{"compound": "cubic La₃Li₃Bi₄", "space_group": "I4̄3d, no. 220", "method": "DFT-HSE06", "calculated smallest direct gap [eV]": 0.749}
{"compound": "BAl4AsSb4", "space_group": "Imm2", "method": "DFT-HSE06", "calculated smallest direct gap [eV]": 0.508}
{"compound": "CaAgTeF", "space_group": "P4/nmm", "system": "-0.5% uniaxial strain along [001]", "method": "DFT-HSE06", "calculated smallest direct gap [eV]": 2.174, "elastic strain energy [meV/atom]": 0.113, "uniaxial stress (tension positive) [GPa]": -0.255}
{"compound": "tetragonal SrO₂", "space_group": "I4/mmm, no. 139", "method": "DFT-HSE06", "calculated smallest direct gap [eV]": 4.620}
{"compound": "NiN4H6O4", "space_group": "C2/m", "system": "at 2 GPa", "method": "rev-vdW-DF2", "calculated smallest direct gap [eV]": 1.623}
{"compound": "C10H4N2S2", "space_group": "P21/c", "system": "+1% biaxial strain in the (010) plane", "method": "rVV10", "calculated smallest direct gap [eV]": 1.761}
{"compound": "C11H7N", "space_group": "P21", "system": "+0.75% biaxial strain in the (001) plane", "method": "r2SCAN50", "calculated smallest direct gap [eV]": 5.796}
{"compound": "Lu2O3", "space_group": "R-3c", "method": "DFT-HSE06", "calculated smallest direct gap [eV]": 5.905, "harmonic mean of the directional hole effective masses [m_e]": 1.264, "expt.": "Lu2O3 (Ia-3): band gap 5.5 eV"}
{"compound": "monoclinic C₁₆H₆Cl₂N₄", "space_group": "P2₁/c, no. 14", "method": "HSE06+D3(BJ)", "calculated smallest direct gap [eV]": 2.414}
{"compound": "monoclinic Tl₂PdHg₂Cl₈", "space_group": "C2/m, no. 12", "method": "DD-r2SCANH", "calculated smallest direct gap [eV]": 4.003}
{"compound": "Sr2CdPBi", "space_group": "P21/m", "system": "on the lattice of Sr2ZnPBi", "method": "DFT-HSE06", "calculated smallest direct gap [eV]": 0.690}
{"compound": "monoclinic C₄H₈N₂O₄", "space_group": "C2/m, no. 12", "system": "at 4 GPa", "method": "rVV10", "calculated smallest direct gap [eV]": 2.824}
{"compound": "monoclinic C₁₀F₈N₂", "space_group": "P2₁/c, no. 14", "method": "GW (G0W0 from r2SCAN)", "calculated smallest direct gap [eV]": 5.741}
{"compound": "monoclinic GaVO₄", "space_group": "C2/m, no. 12", "system": "on the lattice of GaNbO4", "method": "DFT-HSE06", "calculated smallest direct gap [eV]": 3.576}
{"compound": "orthorhombic Ba₃Ti₂O₇", "space_group": "Imm2, no. 44", "method": "DFT-HSE06", "calculated smallest direct gap [eV]": 3.727}
{"compound": "scrutinyite-type SnO₂", "method": "DFT-PBEsol", "calculated smallest direct gap [eV]": 1.219, "expt.": "SnO2 (Pbcn): band gap 3.74 eV (film, optical transmission)"}